Calculated properties

Task: estimate the PBEsol result for orthorhombic perovskite SrRuO3 (uniaxial strain ε = -1% along [001]).
Answer: atomic volume 11.8 Å³ per atom
Experiment gives unstrained SrRuO3 (Pnma) a volume of 12.08 Å³/atom (diffraction).

Q: What does PET-MAD-S 1.6 (machine-learned potential) give for WMo2N3 (Cm, No. 8)?
A: The atomic volume is 10.0 Å³ per atom.

Q: What does PET-MAD-S 1.6 (machine-learned potential) give for Rb2PbCdF6 (P4/mmm, No. 123)?
A: The atomic volume is 19.7 Å³ per atom.

Task: estimate the PBEsol result for Ga5AlAs6 (Cm, No. 8) (uniaxial strain ε = +1.6% along [001]).
Answer: atomic volume 23.2 Å³ per atom